Relaxed structures from a DFT study of interstitial Co in ZnInGaO4 (R3m)

They can include metastable forms and reference structures, such as a clean host or a free molecule. Learned potentials proposed many of the starting structures, and made any amorphous part.

A periodic cell (CoGa9In9O36Zn9, charge +3), relaxed in r2SCAN with forces of up to 0.18 eV/Å left:
64
Lattice="-4.966 -8.6013 0 4.966 -8.6013 0 -1.6553 -4.7785 8.5883" pbc="T T T"
Zn -0.268 -11.623 0.1
Zn 1.652 -8.288 0.1
Zn -1.381 -3.026 0.102
O 1.661 -12.228 0.387
O 0.17 -9.654 0.366
O 3.142 -9.66 0.385
O -0.009 -15.287 0.511
O -3.313 -9.575 0.502
O -1.642 -6.678 0.502
O -1.808 -12.512 0.606
O 1.655 -6.511 0.605
O 0.15 -3.91 0.629
O -1.601 -8.632 2.338
O -0.049 -17.244 2.371
O 1.666 -14.27 2.369
O -0.017 -11.482 2.384
O 3.332 -11.479 2.426
O 1.66 -8.576 2.383
Ga -0.001 -15.29 2.466
Ga 1.657 -12.384 2.504
Ga -3.302 -9.56 2.466
Ga 0.031 -9.573 2.479
Ga 3.278 -9.576 2.502
Ga -1.649 -6.695 2.467
O -1.652 -14.335 2.607
Ga -1.684 -12.434 2.569
O -3.299 -11.45 2.597
Ga 1.65 -6.656 2.568
O -0.01 -5.75 2.597
Ga 0.042 -3.845 2.59
O 0.05 -15.319 4.405
O 0.021 -9.569 4.402
O -3.279 -9.49 4.438
O -1.696 -6.75 4.438
O -1.697 -18.142 4.459
O -3.303 -15.361 4.509
O -4.983 -12.414 4.503
O -1.59 -12.395 4.51
O 1.623 -12.396 4.46
In 0.003 -17.234 5.434
In -1.666 -14.329 5.414
In 1.686 -14.322 5.434
In -3.314 -11.458 5.533
In 0.01 -11.427 5.519
In -1.623 -8.618 5.469
In 1.626 -8.628 5.517
In -0.009 -5.737 5.531
In 3.316 -11.469 5.57
O -3.288 -13.392 6.563
O -4.962 -10.474 6.581
O -1.644 -10.481 6.572
O 1.642 -10.503 6.59
O -0.02 -7.67 6.573
O -1.685 -4.799 6.579
O -1.421 -16.114 6.726
O 1.428 -16.113 6.741
O 0.004 -13.647 6.727
Co 0.005 -15.293 7.805
Zn 0.007 -19.09 8.545
Zn -3.306 -13.382 8.522
Zn -1.677 -10.515 8.528
Zn 1.677 -10.525 8.544
Zn -0.007 -7.628 8.528
Zn -1.673 -4.798 8.544

A periodic cell (CoGa9In9O36Zn9, charge +3, atomic moments summing to 2 μB), relaxed in r2SCAN with forces of up to 0.22 eV/Å left:
64
Lattice="-4.966 -8.6013 0 4.966 -8.6013 0 -1.6553 -4.7785 8.5883" pbc="T T T"
Zn -0.191 -11.717 0.135
Zn 1.74 -8.267 0.104
Zn -1.483 -3.009 0.178
O 0.239 -9.68 0.278
O -0.005 -15.299 0.549
O 1.65 -12.411 0.503
O -3.301 -9.552 0.525
O 3.215 -9.596 0.452
O -1.642 -6.711 0.532
O -1.806 -12.492 0.614
O 1.645 -6.494 0.62
O 0.101 -3.881 0.621
O -0.014 -11.472 2.386
O 3.317 -11.47 2.439
O -1.554 -8.668 2.353
O 1.645 -8.576 2.377
O -0.021 -17.237 2.458
Ga 0.001 -15.3 2.505
O 1.677 -14.339 2.495
Ga 1.656 -12.433 2.519
Ga -3.288 -9.554 2.49
Ga 3.291 -9.564 2.516
Ga -1.638 -6.725 2.496
O -1.651 -14.33 2.617
Ga -1.693 -12.419 2.576
O -3.317 -11.442 2.588
Ga 0.062 -9.596 2.572
Ga 1.64 -6.646 2.582
O -0.023 -5.741 2.601
Ga 0.023 -3.834 2.591
O -1.709 -18.142 4.465
O -3.317 -15.357 4.512
O 0.014 -15.309 4.454
O -4.982 -12.412 4.509
O -1.609 -12.366 4.503
O 1.632 -12.378 4.457
O 0.058 -9.59 4.47
O -3.256 -9.477 4.468
O -1.684 -6.779 4.477
In -0.008 -17.236 5.416
In -1.682 -14.302 5.409
In 1.679 -14.302 5.406
In -3.314 -11.453 5.542
In -1.582 -8.639 5.49
In -0.008 -5.735 5.546
In 0.013 -11.466 5.587
In 3.312 -11.464 5.566
In 1.654 -8.606 5.584
O -3.288 -13.388 6.577
O -4.962 -10.466 6.577
O -1.657 -10.474 6.598
O 1.662 -10.5 6.627
O -0.021 -7.657 6.603
O -1.69 -4.799 6.578
O -1.515 -16.162 6.7
O 0.006 -13.476 6.667
O 1.326 -16.041 6.798
Co -0.067 -15.248 7.761
Zn -3.278 -13.405 8.535
Zn -4.952 -10.547 8.541
Zn -1.654 -4.791 8.542
Zn -3.279 -19.121 8.578
Zn -1.698 -10.5 8.553
Zn -0.028 -7.616 8.558

A periodic cell (CoGa9In9O36Zn9, charge +3, atomic moments summing to 3.9 μB), relaxed in r2SCAN with forces of up to 0.25 eV/Å left:
64
Lattice="-4.966 -8.6013 0 4.966 -8.6013 0 -1.6553 -4.7785 8.5883" pbc="T T T"
Zn -0.224 -11.708 0.084
Zn 1.745 -8.284 0.088
Zn -1.47 -2.981 0.168
O 0.219 -9.683 0.287
O 1.638 -12.365 0.447
O 3.243 -9.575 0.443
O -0.018 -15.281 0.514
O -3.312 -9.544 0.501
O -1.668 -6.699 0.501
O -1.823 -12.491 0.59
O 1.629 -6.508 0.59
O 0.097 -3.88 0.593
O -1.578 -8.646 2.326
O -0.03 -11.466 2.358
O 3.314 -11.47 2.398
O 1.638 -8.573 2.359
O -0.022 -17.216 2.451
Ga -0.01 -15.285 2.47
O 1.656 -14.311 2.455
Ga 1.642 -12.408 2.486
Ga 0.04 -9.579 2.528
Ga 3.29 -9.554 2.486
Ga -3.296 -9.544 2.466
Ga -1.658 -6.71 2.466
O -1.665 -14.329 2.584
Ga -1.705 -12.417 2.554
O -3.327 -11.437 2.561
Ga 1.624 -6.647 2.554
O -0.036 -5.735 2.56
Ga 0.018 -3.833 2.573
O 0.012 -15.298 4.435
O 1.615 -12.363 4.425
O 0.022 -9.57 4.435
O 3.238 -9.552 4.426
O -3.268 -9.484 4.44
O -1.696 -6.764 4.441
O -3.34 -15.347 4.48
O -4.992 -12.409 4.489
O -1.622 -12.369 4.48
In -0.03 -17.246 5.364
In -1.707 -14.304 5.375
In 1.678 -14.287 5.36
In 3.296 -11.46 5.544
In -3.325 -11.448 5.524
In -0.008 -11.444 5.547
In -1.626 -8.618 5.498
In 1.63 -8.605 5.548
In -0.023 -5.732 5.524
O -4.98 -10.458 6.55
O -1.709 -4.794 6.549
O -1.563 -16.187 6.641
O -0.006 -13.489 6.643
O -3.297 -13.387 6.562
O -1.672 -10.477 6.582
O 1.64 -10.503 6.593
O -0.038 -7.648 6.582
O 1.382 -16.089 6.75
Co -0.055 -15.253 7.695
Zn -3.282 -13.399 8.524
Zn -4.968 -10.522 8.515
Zn -1.711 -10.504 8.535
Zn 1.661 -10.515 8.543
Zn -0.035 -7.604 8.535
Zn -1.653 -4.774 8.515

A periodic cell (CoGa9In9O36Zn9, charge +1, atomic moments summing to 2 μB), relaxed in r2SCAN with forces of up to 0.12 eV/Å left:
64
Lattice="-4.966 -8.6013 0 4.966 -8.6013 0 -1.6553 -4.7785 8.5883" pbc="T T T"
Zn -0.14 -11.541 0.113
Zn 1.663 -8.424 0.118
Zn -1.466 -2.96 0.118
O 0.014 -15.283 0.546
O 1.68 -12.402 0.497
O -3.3 -9.551 0.538
O 0.016 -9.553 0.501
O 3.322 -9.564 0.498
O -1.639 -6.679 0.537
O -1.726 -12.476 0.587
O 1.678 -6.579 0.586
O 0.121 -3.877 0.599
O 0.006 -11.47 2.427
O 3.349 -11.475 2.445
O 1.673 -8.581 2.421
O 0.008 -17.206 2.491
Ga 0.023 -15.288 2.507
O 1.677 -14.318 2.483
Ga 1.673 -12.413 2.498
O -3.285 -11.446 2.548
Ga 3.323 -9.555 2.497
Ga -3.289 -9.545 2.507
Ga 0.014 -9.55 2.507
O -1.63 -8.598 2.475
Ga -1.64 -6.689 2.508
O -1.629 -14.333 2.574
Ga -1.657 -12.425 2.554
Ga 1.671 -6.662 2.551
O 0.008 -5.74 2.552
Ga 0.052 -3.834 2.563
O -1.664 -18.156 4.446
O 1.663 -12.395 4.448
O 0.032 -9.558 4.446
O -3.303 -15.319 4.483
O 0.037 -15.294 4.464
O -4.954 -12.412 4.485
O -1.615 -12.393 4.485
O -3.28 -9.533 4.467
O -1.648 -6.705 4.468
In 0.011 -17.222 5.471
In -1.659 -14.316 5.463
In 1.692 -14.311 5.477
In -3.294 -11.454 5.544
In 0.022 -11.454 5.547
In 3.323 -11.458 5.542
In -1.634 -8.599 5.528
In 1.669 -8.607 5.548
In 0.009 -5.729 5.539
O -1.634 -16.227 6.632
O -3.294 -13.374 6.577
O 0.006 -13.388 6.639
O -4.958 -10.493 6.582
O -1.633 -10.496 6.594
O 1.668 -10.507 6.599
O -3.301 -7.636 6.649
O 0.012 -7.646 6.594
O -1.652 -4.769 6.581
Co 0.034 -15.296 7.584
Zn -3.303 -13.369 8.544
Zn -4.95 -10.504 8.55
Zn -1.638 -4.77 8.547
Zn -3.274 -19.12 8.552
Zn -4.946 -16.22 8.552
Zn -1.655 -10.52 8.55

A periodic cell (CoGa9In9O36Zn9, charge +2, atomic moments summing to 3 μB), relaxed in r2SCAN with forces of up to 0.15 eV/Å left:
64
Lattice="-4.966 -8.6013 0 4.966 -8.6013 0 -1.6553 -4.7785 8.5883" pbc="T T T"
Zn -0.221 -11.569 0.13
Zn 1.629 -8.354 0.13
Zn -1.427 -2.998 0.08
O 1.662 -12.324 0.44
O 3.225 -9.611 0.439
O -0.006 -15.287 0.526
O -3.331 -9.561 0.512
O 0.039 -9.579 0.455
O -1.664 -6.669 0.513
O -1.774 -12.495 0.591
O 1.656 -6.547 0.59
O 0.126 -3.894 0.597
O -0.015 -11.476 2.412
O 3.334 -11.48 2.417
O -1.638 -8.61 2.408
O 1.656 -8.58 2.411
O -0.026 -17.221 2.454
Ga 0.001 -15.291 2.485
O 1.658 -14.302 2.457
Ga 1.658 -12.402 2.487
Ga -3.307 -9.556 2.479
Ga 0.001 -9.556 2.496
Ga 3.294 -9.568 2.486
Ga -1.654 -6.692 2.48
O -1.65 -14.336 2.581
Ga -1.68 -12.431 2.556
O -3.302 -11.454 2.554
Ga 1.65 -6.661 2.555
O -0.008 -5.746 2.552
Ga 0.038 -3.843 2.563
O -1.685 -18.159 4.438
O 0.022 -15.304 4.441
O 1.641 -12.397 4.439
O 0.022 -9.569 4.43
O -3.273 -9.535 4.439
O -1.655 -6.734 4.44
O -3.31 -15.342 4.487
O -4.97 -12.422 4.481
O -1.611 -12.398 4.489
In 0.016 -17.244 5.42
In -1.68 -14.321 5.416
In 1.7 -14.328 5.42
In -3.309 -11.463 5.542
In 0.017 -11.461 5.54
In 3.314 -11.47 5.545
In -1.64 -8.61 5.517
In 1.659 -8.618 5.539
In -0.003 -5.739 5.542
O -3.293 -13.389 6.563
O -4.968 -10.49 6.567
O -1.639 -10.507 6.58
O 1.656 -10.511 6.59
O 0.006 -7.663 6.58
O -3.367 -7.612 6.631
O -1.674 -4.787 6.567
O -1.533 -16.193 6.668
O 0.015 -13.508 6.668
Co -0.019 -15.275 7.671
Zn -0.003 -19.094 8.529
Zn -3.322 -13.373 8.537
Zn 3.292 -13.387 8.53
Zn -1.679 -10.518 8.535
Zn 1.671 -10.521 8.54
Zn -0.003 -7.624 8.534

A periodic cell (CoGa9In9O36Zn9, charge +4, atomic moments summing to 1 μB), relaxed in r2SCAN with forces of up to 0.27 eV/Å left:
64
Lattice="-4.966 -8.6013 0 4.966 -8.6013 0 -1.6553 -4.7785 8.5883" pbc="T T T"
Zn -0.294 -11.643 0.09
Zn 1.67 -8.271 0.117
Zn -1.386 -3.009 0.134
O 0.214 -9.686 0.327
O 1.648 -12.196 0.361
O 3.127 -9.66 0.369
O -0.008 -15.283 0.506
O -3.313 -9.58 0.5
O -1.637 -6.675 0.498
O -1.826 -12.519 0.611
O 1.65 -6.499 0.611
O 0.137 -3.903 0.629
O 1.67 -14.255 2.348
O -1.584 -8.641 2.31
O -0.055 -17.247 2.354
O -0.017 -11.48 2.361
O 3.327 -11.476 2.412
O 1.659 -8.575 2.371
Ga 0.003 -15.289 2.459
Ga 1.654 -12.377 2.526
Ga -3.3 -9.564 2.461
Ga 0.042 -9.577 2.487
Ga 3.274 -9.573 2.52
Ga -1.642 -6.694 2.46
O -1.648 -14.339 2.619
Ga -1.688 -12.436 2.576
O -3.303 -11.455 2.605
Ga 1.648 -6.653 2.577
O -0.009 -5.744 2.605
Ga 0.04 -3.844 2.609
O 0.065 -15.317 4.406
O 0.032 -9.576 4.395
O -3.275 -9.482 4.434
O -1.698 -6.758 4.432
O -1.703 -18.143 4.464
O -3.302 -15.372 4.514
O -4.987 -12.412 4.523
O -1.577 -12.396 4.517
O 1.616 -12.391 4.47
In -0.002 -17.242 5.414
In -1.672 -14.335 5.394
In 1.698 -14.317 5.411
In -1.6 -8.632 5.44
In -3.307 -11.458 5.54
In 0.007 -11.413 5.519
In 1.616 -8.633 5.517
In -0.003 -5.743 5.539
In 3.316 -11.467 5.591
O -3.274 -13.398 6.571
O -4.957 -10.461 6.582
O -1.643 -10.473 6.571
O 1.638 -10.503 6.593
O -0.028 -7.676 6.571
O -1.696 -4.811 6.58
O -1.393 -16.103 6.737
O 1.371 -16.085 6.774
O 0.005 -13.694 6.755
Co 0.006 -15.295 7.815
Zn -3.317 -13.376 8.525
Zn -4.956 -10.497 8.543
Zn -1.677 -10.508 8.525
Zn 1.675 -10.527 8.546
Zn -0.016 -7.63 8.525
Zn -1.66 -4.792 8.545

A periodic cell (CoGa9In9O36Zn9, charge +4, atomic moments summing to 2.9 μB), relaxed in r2SCAN with forces of up to 0.22 eV/Å left:
64
Lattice="-4.966 -8.6013 0 4.966 -8.6013 0 -1.6553 -4.7785 8.5883" pbc="T T T"
Zn -1.63 -14.331 0.001
Zn 1.823 -8.232 0.047
Zn -0.163 -11.79 0.079
O 0.352 -9.737 0.083
Zn -1.488 -3.029 0.202
O 3.208 -9.608 0.398
O -0.001 -15.303 0.529
O 1.657 -12.438 0.481
O -3.326 -9.539 0.51
O -1.668 -6.694 0.524
O -1.796 -12.475 0.602
O 1.637 -6.497 0.61
O 0.108 -3.881 0.605
O -0.006 -11.414 2.328
O -1.538 -8.68 2.275
O 1.603 -8.604 2.327
O -0.048 -17.244 2.45
O 3.321 -11.47 2.402
Ga -0.005 -15.301 2.479
O 1.67 -14.329 2.533
Ga 1.651 -12.417 2.5
Ga -3.296 -9.552 2.469
Ga 3.264 -9.568 2.505
Ga -1.641 -6.727 2.483
O -1.656 -14.326 2.594
Ga -1.681 -12.405 2.562
O -3.312 -11.439 2.578
Ga 1.633 -6.66 2.569
O -0.025 -5.745 2.582
Ga 0.031 -3.838 2.582
Ga 0.038 -9.577 2.702
O 0.014 -15.318 4.436
O 1.613 -12.332 4.43
O -3.238 -9.463 4.444
O 3.213 -9.548 4.444
O -3.315 -15.375 4.497
O -4.98 -12.416 4.497
O -1.584 -12.358 4.487
O 0.035 -9.569 4.539
O -1.673 -6.809 4.46
In -0.027 -17.262 5.336
In 1.694 -14.281 5.293
In -1.684 -14.302 5.366
In -3.308 -11.454 5.511
In -0.007 -5.739 5.527
In 0.008 -11.451 5.607
In 3.305 -11.467 5.554
In -1.607 -8.626 5.557
In 1.649 -8.601 5.618
O -4.961 -10.462 6.535
O -1.709 -4.811 6.533
O 0.048 -13.492 6.621
O -3.268 -13.397 6.574
O -1.678 -10.487 6.608
O 1.666 -10.505 6.639
O -0.021 -7.636 6.615
O -1.479 -16.184 6.661
O 1.304 -16.044 6.792
Co -0.029 -15.221 7.695
Zn -3.339 -13.366 8.521
Zn -4.96 -10.56 8.492
Zn -1.658 -4.79 8.495
Zn -1.709 -10.506 8.561
Zn -0.023 -7.605 8.566

A periodic cell (CoGa9In9O36Zn9, charge +4, atomic moments summing to 4.8 μB), relaxed in r2SCAN with forces of up to 0.28 eV/Å left:
64
Lattice="-4.966 -8.6013 0 4.966 -8.6013 0 -1.6553 -4.7785 8.5883" pbc="T T T"
Zn -0.158 -11.671 0.163
O 0.218 -9.672 0.2
Zn 1.734 -8.332 0.188
Zn -1.511 -2.975 0.153
O 0.005 -15.298 0.536
O 1.653 -12.416 0.479
O 3.257 -9.58 0.45
O -3.315 -9.531 0.503
O -1.675 -6.705 0.506
O -1.771 -12.489 0.585
O 1.659 -6.529 0.588
O 0.075 -3.862 0.588
O -1.551 -8.666 2.286
O 3.318 -11.472 2.425
O -0.011 -11.438 2.352
O 1.623 -8.595 2.355
O -0.016 -17.229 2.5
Ga 0.001 -15.297 2.479
O 1.671 -14.329 2.534
Ga 1.658 -12.421 2.503
O -3.314 -11.447 2.535
Ga -3.282 -9.551 2.466
Ga 3.298 -9.566 2.505
Ga -1.64 -6.727 2.469
O -0.022 -5.737 2.529
O -1.661 -14.327 2.619
Ga -1.69 -12.409 2.558
Ga 1.626 -6.652 2.563
Ga 0.022 -3.833 2.569
Ga 0.031 -9.575 2.655
O 1.602 -12.353 4.441
O -3.222 -9.498 4.437
O 3.225 -9.544 4.445
O -1.647 -6.802 4.439
O -3.343 -15.377 4.487
O 0.007 -15.302 4.45
O -4.965 -12.427 4.493
O -1.591 -12.349 4.486
O 0.015 -9.562 4.511
In 0.002 -17.271 5.321
In -1.714 -14.3 5.289
In 1.721 -14.305 5.291
In -3.305 -11.451 5.536
In 3.305 -11.469 5.539
In -0.014 -5.745 5.548
In 0.007 -11.437 5.599
In -1.637 -8.611 5.59
In 1.635 -8.615 5.601
O -4.969 -10.463 6.535
O -1.709 -4.804 6.535
O -3.256 -13.409 6.568
O -1.665 -10.5 6.622
O 1.668 -10.514 6.621
O -0.011 -7.643 6.624
O -1.492 -16.178 6.665
O 1.418 -16.108 6.723
O 0.025 -13.529 6.654
Co -0.088 -15.199 7.544
Zn -3.265 -13.409 8.543
Zn -4.958 -10.539 8.494
Zn -1.651 -4.784 8.497
Zn -3.275 -19.124 8.564
Zn -1.703 -10.503 8.579
Zn -0.026 -7.609 8.579

A periodic cell (CoGa9In9O36Zn9, charge +1, atomic moments summing to 2 μB), relaxed in r2SCAN with forces of up to 0.26 eV/Å left:
64
Lattice="-4.966 -8.6013 0 4.966 -8.6013 0 -1.6553 -4.7785 8.5883" pbc="T T T"
Zn 1.649 -8.562 0.006
Zn 3.285 -5.723 0.005
Zn -0.113 -11.386 0.137
Zn -3.27 -5.852 0.131
Zn -1.522 -2.82 0.137
O -3.306 -9.546 0.543
O -0.023 -15.322 0.555
O -1.673 -12.435 0.592
O 1.645 -12.405 0.576
O 0.014 -9.511 0.591
O 3.341 -9.498 0.556
O -1.579 -6.695 0.593
O 1.651 -6.671 0.58
O 0.057 -3.864 0.593
O 1.694 -14.327 2.435
O 3.335 -11.482 2.434
Ga 0.003 -15.21 2.461
O -1.661 -14.323 2.489
O -3.295 -11.482 2.496
O 0.006 -11.456 2.513
Ga -3.216 -9.598 2.452
Ga 3.254 -9.575 2.463
O -1.623 -8.584 2.496
O 1.655 -8.576 2.489
Ga 1.666 -6.678 2.547
O 0.025 -17.201 2.604
Ga -1.654 -12.426 2.572
Ga 1.667 -12.417 2.568
Ga 0.017 -9.533 2.571
Ga -1.618 -6.688 2.563
O 0.021 -5.729 2.621
Ga 0.03 -3.83 2.562
O 0.026 -15.131 4.4
O -3.16 -9.629 4.406
O 3.199 -9.637 4.401
O -3.255 -15.308 4.505
O -4.955 -12.37 4.502
O -1.645 -12.43 4.503
O 1.687 -12.427 4.486
O 0.025 -9.54 4.504
O -1.683 -6.703 4.504
In 0.021 -17.201 4.78
In 0.019 -11.464 5.543
In 0.021 -5.729 5.519
In -1.642 -14.328 5.607
In 1.67 -14.33 5.611
In -3.295 -11.467 5.602
In 3.327 -11.462 5.611
In -1.636 -8.594 5.602
In 1.67 -8.593 5.606
O -3.313 -13.377 6.625
O 0.017 -13.369 6.633
O -1.637 -10.507 6.615
O 1.67 -10.509 6.631
O 0.011 -7.62 6.624
O -1.626 -4.78 6.602
O -1.695 -16.208 6.712
O -4.948 -10.557 6.719
O -3.247 -7.614 6.722
Co 0.003 -17.184 7.096
Zn -1.627 -4.778 8.533
Zn -4.954 -16.258 8.58
Zn -3.284 -13.361 8.581
Zn -1.626 -10.514 8.566

A periodic cell (CoGa9In9O36Zn9, charge +1, atomic moments summing to 2 μB), relaxed in r2SCAN:
64
Lattice="-4.966 -8.6013 0 4.966 -8.6013 0 -1.6553 -4.7785 8.5883" pbc="T T T"
Zn -3.146 -11.37 0.118
Zn 3.107 -11.339 0.131
Zn 0.003 -5.911 0.119
O -0.025 -3.798 0.356
O -0.023 -15.267 0.494
O -1.597 -12.452 0.549
O 1.562 -12.437 0.545
O -3.344 -9.462 0.488
O -0.002 -9.545 0.456
O 3.284 -9.453 0.546
O -1.748 -6.691 0.49
O 1.714 -6.716 0.551
O -3.347 -11.463 2.349
O -0.013 -5.688 2.347
O 3.302 -11.452 2.37
Ga 0.028 -9.565 2.388
Ga -3.388 -9.534 2.403
O -1.664 -8.587 2.405
Ga -1.705 -6.619 2.404
O -0.033 -17.165 2.471
Ga -0.026 -15.267 2.461
O -1.666 -14.32 2.515
O 1.615 -14.309 2.474
Ga -1.651 -12.421 2.501
Ga 1.611 -12.412 2.503
O -0.018 -11.441 2.497
Ga 3.288 -9.508 2.503
O 1.631 -8.585 2.503
Ga 1.662 -6.68 2.501
Ga -0.025 -3.797 2.5
O -1.674 -18.159 4.426
O -3.373 -15.259 4.42
O -0.004 -15.279 4.42
O -4.987 -12.403 4.414
O -1.704 -12.37 4.42
O 1.654 -12.39 4.424
O -3.334 -9.56 4.352
O -0.037 -9.527 4.38
Co -1.691 -8.572 4.447
O -1.655 -6.654 4.352
In -0.018 -17.171 5.482
In -1.679 -14.311 5.478
In 1.628 -14.319 5.479
In -3.329 -11.442 5.519
In -0.033 -11.432 5.478
In 3.287 -11.445 5.507
In 1.617 -8.575 5.475
In -0.023 -5.716 5.521
O -1.691 -16.226 6.516
O -3.332 -13.355 6.536
O -0.025 -13.342 6.515
O -4.976 -10.472 6.535
O 1.611 -10.476 6.541
O -1.687 -4.774 6.536
O 1.423 -16.1 6.728
O -1.674 -10.714 6.73
O 0.174 -7.515 6.729
In -1.688 -8.572 6.811
Zn -0.057 -19.081 8.494
Zn -1.675 -16.239 8.459
Zn -3.317 -13.361 8.474
Zn -0.007 -13.352 8.457
Zn 3.266 -13.33 8.496
Zn 1.649 -10.502 8.503

A periodic cell (CoGa9In9O36Zn9, charge +4, atomic moments summing to 1 μB), relaxed in r2SCAN with forces of up to 0.38 eV/Å left:
64
Lattice="-4.966 -8.6013 0 4.966 -8.6013 0 -1.6553 -4.7785 8.5883" pbc="T T T"
Zn -0.009 -17.133 0.02
Zn 1.589 -14.266 0.036
Zn 3.276 -11.446 0.021
Zn -3.265 -11.434 0.055
Zn 1.831 -8.786 0.179
Zn -1.833 -8.744 0.203
Co -0.024 -5.582 0.366
O 0.001 -9.486 0.543
O -1.47 -6.675 0.501
O 1.48 -6.595 0.537
O -0.064 -15.254 0.594
O -1.643 -12.384 0.61
O 1.639 -12.365 0.583
O 0.026 -3.816 0.573
O -3.445 -9.585 0.658
O 3.44 -9.601 0.657
O -0.025 -5.657 2.295
O 1.698 -14.338 2.378
O -1.682 -8.57 2.434
O 1.679 -8.558 2.438
Ga 1.665 -12.402 2.547
O 3.33 -11.456 2.533
Ga 0.003 -15.258 2.555
O -1.69 -14.301 2.564
Ga -1.645 -12.371 2.574
O -3.319 -11.443 2.574
O 0.011 -11.411 2.59
Ga -3.346 -9.529 2.636
Ga -0.003 -9.51 2.576
Ga 3.349 -9.542 2.632
Ga -1.678 -6.689 2.648
Ga 1.657 -6.668 2.617
O 0.005 -17.153 2.651
Ga 0 -3.736 2.668
O -1.687 -18.139 4.545
O -3.412 -15.238 4.507
O 0.053 -15.199 4.502
O 1.678 -12.453 4.494
O -0.043 -9.465 4.527
O -1.617 -6.65 4.52
O -4.969 -12.461 4.559
O -1.666 -12.341 4.57
O -3.244 -9.516 4.577
In -1.665 -14.348 5.425
In 0.07 -11.403 5.436
In -3.378 -11.401 5.546
In -0.006 -17.152 5.577
In 1.667 -14.302 5.612
In 3.291 -11.437 5.619
In 1.643 -8.564 5.63
In -1.652 -8.544 5.68
In -0.019 -5.707 5.691
O -1.666 -16.167 6.6
O 1.603 -10.493 6.641
O -3.231 -13.3 6.743
O -0.077 -13.273 6.737
O -4.972 -10.48 6.665
O -3.32 -7.591 6.663
O 0 -7.605 6.7
O -1.676 -4.738 6.665
O -1.668 -10.5 6.983
Zn -1.639 -12.431 7.613
Zn -3.315 -19.038 8.587
Zn -1.658 -16.211 8.561

A periodic cell (CoGa9In9O36Zn9, charge +4, atomic moments summing to 2.9 μB), relaxed in r2SCAN with forces of up to 0.19 eV/Å left:
64
Lattice="-4.966 -8.6013 0 4.966 -8.6013 0 -1.6553 -4.7785 8.5883" pbc="T T T"
Zn -0.007 -17.136 0.036
Zn -3.242 -11.447 0.045
Zn 3.258 -11.437 0.012
Zn 1.604 -14.275 0.059
Zn -1.841 -8.737 0.207
Zn 1.866 -8.719 0.193
Co -0.044 -5.543 0.327
O 0.014 -9.462 0.538
O -1.52 -6.671 0.506
O 1.544 -6.646 0.548
O 0.014 -3.801 0.505
O -0.058 -15.256 0.602
O -1.627 -12.388 0.614
O 1.629 -12.355 0.584
O -3.442 -9.601 0.659
O 3.439 -9.601 0.664
O -0.027 -5.641 2.289
O 1.686 -14.324 2.394
O -1.684 -8.57 2.439
Ga 1.664 -12.396 2.544
O 3.343 -11.468 2.517
O 1.681 -8.575 2.479
Ga 0.003 -15.259 2.558
O -1.679 -14.294 2.599
Ga -1.644 -12.371 2.572
O -3.337 -11.462 2.561
O 0.01 -11.405 2.602
Ga 3.354 -9.551 2.635
Ga -3.349 -9.54 2.635
Ga -0.001 -9.506 2.571
Ga -1.69 -6.681 2.627
Ga 1.668 -6.674 2.584
O 0.008 -17.158 2.651
Ga -0.006 -3.744 2.712
O -1.677 -18.151 4.549
O -3.425 -15.231 4.488
O 0.058 -15.21 4.507
O 1.693 -12.446 4.492
O -0.057 -9.47 4.531
O -1.613 -6.637 4.504
O -4.975 -12.459 4.585
O -1.678 -12.322 4.573
O -3.242 -9.53 4.578
In -1.666 -14.345 5.403
In 0.08 -11.415 5.424
In -0.008 -17.153 5.58
In 1.667 -14.297 5.607
In -3.386 -11.403 5.571
In 3.288 -11.436 5.65
In 1.644 -8.562 5.608
In -1.655 -8.525 5.646
In -0.02 -5.709 5.7
O -1.675 -16.16 6.588
O 1.594 -10.485 6.636
O -3.227 -13.304 6.742
O -0.077 -13.274 6.711
O -4.973 -10.47 6.68
O -3.313 -7.595 6.653
O -0.004 -7.615 6.689
O -1.678 -4.746 6.677
O -1.687 -10.525 7.006
Zn -1.626 -12.472 7.638
Zn -3.321 -19.054 8.586
Zn -1.658 -16.196 8.55

A periodic cell (CoGa9In9O36Zn9, charge +4, atomic moments summing to 4.8 μB), relaxed in r2SCAN with forces of up to 0.26 eV/Å left:
64
Lattice="-4.966 -8.6013 0 4.966 -8.6013 0 -1.6553 -4.7785 8.5883" pbc="T T T"
Zn -0.011 -17.135 0.049
Zn -1.648 -14.268 0
Zn 1.604 -14.261 0.048
Zn 3.256 -11.445 0.039
Zn -3.275 -11.45 0.068
Zn -1.859 -8.697 0.221
Zn 1.868 -8.699 0.21
Co -0.007 -5.57 0.183
O 0.003 -9.436 0.531
O -1.513 -6.6 0.461
O 1.535 -6.601 0.521
O -0.045 -15.248 0.599
O -1.635 -12.379 0.611
O 1.612 -12.35 0.593
O -0.011 -3.825 0.564
O -3.441 -9.599 0.666
O 3.434 -9.601 0.665
O 1.702 -14.326 2.397
O -1.687 -8.527 2.424
O -0.017 -5.682 2.41
O 3.335 -11.464 2.531
O 1.682 -8.545 2.45
O 0.003 -17.154 2.643
Ga 0.012 -15.257 2.56
O -1.686 -14.311 2.573
Ga -1.65 -12.379 2.563
Ga 1.661 -12.393 2.551
O -3.344 -11.463 2.574
O 0.003 -11.39 2.6
Ga -3.351 -9.533 2.633
Ga -0.005 -9.484 2.566
Ga 3.349 -9.547 2.64
Ga 1.642 -6.652 2.629
Ga -1.662 -6.646 2.685
Ga -0.017 -3.78 2.699
O -3.405 -15.251 4.536
O 0.069 -15.216 4.51
O 1.684 -12.454 4.496
O -1.671 -12.365 4.548
O -0.042 -9.452 4.515
O -1.682 -18.145 4.552
O -4.987 -12.46 4.589
O -3.243 -9.522 4.565
O -1.633 -6.648 4.557
In -1.657 -14.364 5.401
In 0.069 -11.409 5.39
In -3.381 -11.417 5.514
In -0.005 -17.16 5.584
In 1.669 -14.301 5.634
In 3.289 -11.44 5.642
In 1.646 -8.569 5.634
In -1.652 -8.536 5.637
In -0.024 -5.713 5.704
O -1.662 -16.165 6.605
O 1.591 -10.495 6.637
O -3.242 -13.302 6.746
O -0.061 -13.284 6.716
O -4.955 -10.477 6.669
O -3.313 -7.618 6.676
O -0.013 -7.629 6.711
O -1.676 -4.74 6.692
O -1.637 -10.578 6.861
Zn -1.632 -12.528 7.595
Zn -1.665 -16.178 8.563
